We ran r2SCAN on HgZnS2 [Cm] (+1.5% uniaxial strain along [010]) and found that its a is 14.72 Å, its cell length b is 4.027 Å, its unit cell dimension c is 9.572 Å, its theoretical density is 6.020 g/cm^3, its mean NN distance is 2.411 Å and its shortest Hg–neighbor distance in the first coordination shell is 2.515 Å.

We ran PET-OMat-S (machine-learned potential) on InBi2FeO6 [R3] and found that its average volume per atom is 13.9 A^3/atom.

When PAsO4 [Pnma] (-2% biaxial strain in the (100) plane) is calculated with rev-vdW-DF2 (remark: doubtful), the directionally averaged hole effective mass (harmonic mean) is 4.262 m₀.

We ran PBEsol on FeMn2CSn [P4/mmm] and found that its density of electronic states g(E) within roughly 0.2 eV on either side of the Fermi level is 0.901 states/eV per atom, its spin polarization near the Fermi level is -12.82 % and its maximum site-projected spin moment is 1.282 μB.

We ran MACE-MPA-0+D3(BJ) (machine-learned potential) on AlB7N8 [Cmm2] (-0.5% uniaxial strain along [100]) (remark: doubtful: it relaxed to a cell whose proportions differ from the given one's by over 8%) and found that its average volume per atom is 10.3 A^3/atom.

When VSn2NbTe8 [P2/m] is calculated with LAK, the density of electronic states g(E) within roughly 0.4 eV on either side of the Fermi level is 0.448 states/eV per atom, the spin polarization near the Fermi level is 21.05 % and the maximum site-projected spin moment is 2.002 μB.

When KYZr2O6 [P4/mmm] is calculated with PBE, the ΔE_f is -3.24 eV per atom.

We ran PBE on Ba2ZrPbO6 [Fm-3m] and found that its a is 8.558 Å, its theoretical density is 7.089 g/cm^3, its mean NN distance is 2.290 Å, its shortest O–neighbor distance in the first coordination shell is 2.095 Å and its maximum distance from O to its first-shell neighbors is 2.184 Å.

We ran PBEsol on quartz (silicon dioxide) [P3_221] and found that its average volume per atom is 12.9 A^3/atom. Measurements on it find a volume of 12.55 Å³/atom (diffraction).

When chromium sulfur bromide (CrSBr) [Pmmn] (-0.8% uniaxial strain along [001]) is calculated with rev-vdW-DF2, the a is 3.525 Å, the cell length b is 4.711 Å, the unit cell dimension c is 7.914 Å, the theoretical density is 4.143 g/cm^3, the mean NN distance is 2.422 Å and the shortest S–neighbor distance in the first coordination shell is 2.380 Å. In the lab, CrSBr (Pmmn) shows a = 3.503, b = 4.763, c = 7.963 Å (single crystal, 294 K, single-crystal X-ray diffraction, on the paper's own axes). In the lab, unstrained CrSBr (Pmmn) shows a density of 4.099 g/cm³ (single crystal, 294 K, X-ray density, single-crystal X-ray diffraction).

When InAlPSb [Pmm2] (on the lattice of InGaPSb) is calculated with PET-MAD-S 1.6 (machine-learned potential), the Hill shear modulus is 28.02 GPa, the isotropic Young's modulus in the Voigt–Reuss–Hill (VRH) scheme is 72.50 GPa, the Poisson's ratio (Voigt–Reuss–Hill average) is 0.294, the polycrystalline longitudinal elastic wave velocity v_l is 4.613 km s⁻¹, the transverse acoustic velocity v_T in polycrystalline form is 2.493 km s⁻¹ and the Debye characteristic temperature from elastic data is 275.7 K.

When AuVO2 [R-3m] is calculated with PET-OMAD-S (machine-learned potential), the bulk modulus is 59 GPa.

We ran PBEsol on Ti2Au3In3 [Amm2] and found that its maximum distance from In to its first-shell neighbors is 3.121 Å.

We ran r2SCAN on 1T-PtSe2 [P-3m1] and found that its density of electronic states g(E) within roughly 0.2 eV on either side of the Fermi level is 0.199 states/eV per atom and its ⟨v_F⟩ is 4.519 10⁵ m/s.

We ran HSEsol on rutile germania [P4_2/mnm] (+1.5% shear strain between [110] and [001]) and found that its theoretical energy gap is 3.04 eV. Experiment gives unstrained GeO2 (rutile, P42/mnm) a band gap of 4.6 eV.

We ran PBE on Ba2SrSn3O9 [Cmmm] (remark: doubtful) and found that its directionally averaged hole effective mass (harmonic mean) is 0.989 m₀.

We ran r2SCAN on HfTa2Nb2N5 [R3m] (remark: doubtful) and found that its density of electronic states g(E) within roughly 0.2 eV on either side of the Fermi level is 0.426 states/eV per atom.

We ran r2SCAN on YSc2InN4 [R-3m] and found that its bulk modulus is 192 GPa.

When Sr3Zr2O7 [I4/mmm] is calculated with r2SCAN (remark: doubtful: it includes the strain energy of another functional's geometry), the ΔE_f is -3.50 eV per atom.

We ran r2SCAN on CsCl-type ruthenium aluminide (at 6 GPa) and found that its a is 2.958 Å, its theoretical density is 8.219 g/cm^3, its mean NN distance is 2.561 Å, its shortest Al–neighbor distance in the first coordination shell is 2.561 Å, its maximum distance from Al to its first-shell neighbors is 2.561 Å and its ΔV/V is -2.519 %. Experimentally, RuAl (Pm-3m) at ambient pressure has a = 2.992 Å (diffraction). Experimentally, RuAl (CsCl type (B2), Pm-3m) at ambient pressure has a density of 7.87 g/cm³ (theoretical density).

We ran PET-MAD-S 1.6 (machine-learned potential) on zinc-blende indium(III) antimonide [F-43m] (-0.5% uniaxial strain along [111]) (remark: without LO-TO splitting) and found that its ω_max(Γ) is 176 cm-1. In the lab, unstrained InSb (F-43m) shows a highest zone-centre phonon of 179.5 cm⁻¹ (300 K, THz-TDS and far-FTIR reflectivity).

When HfTiS2Se2 [C2] is calculated with PW91, the directionally averaged hole effective mass (harmonic mean) is 0.931 m₀.

When orthorhombic nickel germanide is calculated with PET-MAD-S 1.6 (machine-learned potential), the average volume per atom is 13.3 A^3/atom. Measurements on NiGe (Pnma) find a volume of 13.40 Å³/atom (diffraction).

We ran LDA on monoclinic GeP [C2/m] (remark: doubtful: it includes the strain energy of another functional's geometry) and found that its ΔE_f is 0.02 eV per atom. In the lab, it shows a formation enthalpy of -21 kJ/mol, or -0.109 eV/atom (298.15 K).